DFT results

- Sr4CoSbO8 [Cmmm]: r2SCAN+U shifted to the HSE06 gap refractive index along the a axis at 589 nm 1.93, refractive index n along [010] at λ = 589 nm 2.10, refractive index along the c axis at 589 nm 1.93
- C15H13N3O3 [P-1]: r2SCAN+rVV10 shifted to the HSE06 gap refractive index at 589 nm in a direction 18° from the b axis 1.69, refractive index at 589 nm for light polarized at 42° to a 2.00, n at 589 nm along the indicatrix axis 28° from the crystallographic c axis 2.15
- Cs2MnSiSe4 [Fddd]: r2SCAN+rVV10 shifted to the HSE06 gap refractive index along the a axis at 589 nm 2.22, refractive index n along [010] at λ = 589 nm 2.09, refractive index along the c axis at 589 nm 2.09
- PtCs5O2Se [P4/mmm, no. 123]: r2SCAN+rVV10 shifted to the HSE06 gap refractive index at 589 nm (E ⊥ c) 1.95, refractive index along the c axis at 589 nm 2.10
- CrScZnO4 [Imma, no. 74]: r2SCAN+U shifted to the HSE06 gap refractive index along the a axis at 589 nm 2.05, refractive index n along [010] at λ = 589 nm 2.05, refractive index along the c axis at 589 nm 2.04
- HfK4Se4 [P4_2/nmc, no. 137]: r2SCAN+rVV10 shifted to the HSE06 gap refractive index at 589 nm (E ⊥ c) 2.06, refractive index along the c axis at 589 nm 2.07
- CsCaBiCl6 [P312]: r2SCAN+rVV10 shifted to the HSE06 gap refractive index at 589 nm (E ⊥ c) 1.78, refractive index along the c axis at 589 nm 1.77
- In3LaSe6 [P2_1/m, no. 11]: r2SCAN+rVV10 shifted to the HSE06 gap refractive index n along [010] at λ = 589 nm 3.42, n at 589 nm along the indicatrix axis 43° from the crystallographic c axis 3.45, refractive index at 589 nm for light polarized at 19° to a 3.55
- AlGaMgSe4 [I-4, no. 82]: r2SCAN+rVV10 shifted to the HSE06 gap refractive index at 589 nm (E ⊥ c) 2.48, refractive index along the c axis at 589 nm 2.51
- Fe2CoBr8 [C2/m, no. 12]: r2SCAN+U+rVV10 shifted to the HSE06 gap refractive index n along [010] at λ = 589 nm 2.04, n at 589 nm along the indicatrix axis 15° from the crystallographic c axis 2.24, refractive index at 589 nm for light polarized at 17° to a 2.31
- TaFrF6 [R-3, no. 148]: r2SCAN shifted to the HSE06 gap + spin-orbit coupling refractive index at 589 nm (E ⊥ c) 1.51, refractive index along the c axis at 589 nm 1.53
- Na2Pb3UTe6 [C2/m]: r2SCAN+rVV10 shifted to the HSE06 gap refractive index at 589 nm for light polarized at 15° to a 3.56, refractive index n along [010] at λ = 589 nm 3.60, n at 589 nm along the indicatrix axis 34° from the crystallographic c axis 3.84
- Sn2SrTe3 [Pmc2_1, no. 26]: r2SCAN+rVV10 shifted to the HSE06 gap refractive index along the a axis at 589 nm 4.24, refractive index n along [010] at λ = 589 nm 4.83, refractive index along the c axis at 589 nm 4.91
- Ba6Sc2W3O18 [R-3m]: r2SCAN shifted to the HSE06 gap refractive index at 589 nm (E ⊥ c) 2.20, refractive index along the c axis at 589 nm 2.14
- Cr2Bi6O15 [Ccc2, no. 37]: r2SCAN shifted to the HSE06 gap refractive index along the a axis at 589 nm 2.28, refractive index n along [010] at λ = 589 nm 2.34, refractive index along the c axis at 589 nm 2.35
- C10H20O3S2 [P-1, no. 2]: r2SCAN+rVV10 shifted to the HSE06 gap n at 589 nm along the indicatrix axis 32° from the crystallographic c axis 1.64, refractive index at 589 nm in a direction 18° from the b axis 1.68, refractive index at 589 nm for light polarized at 42° to a 1.72
- TmSO5H [P2_1/c, no. 14]: r2SCAN shifted to the HSE06 gap refractive index n along [010] at λ = 589 nm 1.71, refractive index at 589 nm for light polarized at 61° to a 1.71, n at 589 nm along the indicatrix axis 19° from the crystallographic c axis 1.72
- C16H6F4N4 [P21/c]: r2SCAN+rVV10 shifted to the HSE06 gap refractive index n along [010] at λ = 589 nm 1.67, n at 589 nm along the indicatrix axis 42° from the crystallographic c axis 1.71, refractive index at 589 nm for light polarized at 43° to a 2.59
- Np2LiCs2S6 [C2/m, no. 12]: r2SCAN+rVV10 shifted to the HSE06 gap refractive index n along [010] at λ = 589 nm 2.16, refractive index along the c axis at 589 nm 2.34, refractive index along a* (λ = 589 nm) 2.55
- C15H8F5NO3 [P21]: r2SCAN+rVV10 shifted to the HSE06 gap index of refraction at 589 nm approximately perpendicular to the bc-plane 1.56, refractive index n along [010] at λ = 589 nm 1.77, n at 589 nm along the indicatrix axis 6° from the crystallographic c axis 1.94
- Pu2NaK3O6 [C2/m, no. 12]: r2SCAN shifted to the HSE06 gap principal refractive index at 589 nm (axis nearly normal to the ab plane) 1.78, refractive index at 589 nm for light polarized at 4° to a 2.04, refractive index n along [010] at λ = 589 nm 2.05
- SnMnPb2Cl8 [P2/m, no. 10]: r2SCAN+U+rVV10 shifted to the HSE06 gap n at 589 nm along the indicatrix axis 41° from the crystallographic c axis 2.09, refractive index at 589 nm for light polarized at 40° to a 2.13, refractive index n along [010] at λ = 589 nm 2.14
- ThPbF6 [P2/c, no. 13]: r2SCAN shifted to the HSE06 gap + spin-orbit coupling refractive index n along [010] at λ = 589 nm 1.69, n at 589 nm along the indicatrix axis 41° from the crystallographic c axis 1.69, refractive index at 589 nm for light polarized at 10° to a 1.71
- USc2Mg3N6 [C2/m, no. 12]: r2SCAN shifted to the HSE06 gap refractive index at 589 nm normal to the ab plane 2.58, refractive index n along [010] at λ = 589 nm 2.77, refractive index along the a axis at 589 nm 2.79
- rhombohedral KIO3 [R3m]: r2SCAN shifted to the HSE06 gap refractive index at 589 nm (E ⊥ c) 2.02, refractive index along the c axis at 589 nm 1.81 [experimental value: KIO3 (P1): refractive index = 1.6967 (single crystal, at 589.3 nm, least principal value); KIO3 (triclinic, P1): refractive index = 1.7 (single crystal, at 500 nm, least principal value)]
- InYSe3 [P2_1/m, no. 11]: r2SCAN+rVV10 shifted to the HSE06 gap refractive index n along [010] at λ = 589 nm 2.62, refractive index at 589 nm normal to the ab plane 2.69, refractive index along the a axis at 589 nm 2.91
- C32H32N2O3 [C2, no. 5]: r2SCAN+rVV10 shifted to the HSE06 gap n at 589 nm along the indicatrix axis 18° from the crystallographic c axis 1.80, refractive index n along [010] at λ = 589 nm 1.87, refractive index at 589 nm for light polarized at 13° to a 1.90
- epsilon-Mg2PO5H: r2SCAN shifted to the HSE06 gap refractive index along the a axis at 589 nm 1.59, refractive index n along [010] at λ = 589 nm 1.57, refractive index along the c axis at 589 nm 1.57 [experimental value: Mg2PO5H (holtedahlite, P31m): refractive index = 1.599 (at 589 nm, in the basal plane, natural sample), refractive index = 1.597 (at 589 nm, along c, natural sample)]
- BiLaTl2Se4 [P2/m, no. 10]: r2SCAN shifted to the HSE06 gap + spin-orbit coupling n at 589 nm along the indicatrix axis 40° from the crystallographic c axis 4.20, refractive index n along [010] at λ = 589 nm 4.39, refractive index at 589 nm for light polarized at 22° to a 4.36
- RbAs [P2_12_12_1, no. 19]: r2SCAN+rVV10 shifted to the HSE06 gap refractive index along the a axis at 589 nm 2.73, refractive index n along [010] at λ = 589 nm 2.98, refractive index along the c axis at 589 nm 2.85
- AuAgFr2Cl6 [I4/mmm, no. 139]: r2SCAN+rVV10 shifted to the HSE06 gap refractive index at 589 nm (E ⊥ c) 1.84, refractive index along the c axis at 589 nm 2.07
- Be2CdKF8 [C2/m, no. 12]: r2SCAN shifted to the HSE06 gap refractive index n along [010] at λ = 589 nm 1.42, refractive index along the a axis at 589 nm 1.45, refractive index at 589 nm normal to the ab plane 1.99